Simulation summary

* Lu2Si2O7 (space group C2/m): PET-OMAD-S (machine-learned potential) cell volume per atom 13 Å3/atom [experimental value: volume 12.51 Å³/atom (293 K, diffraction)]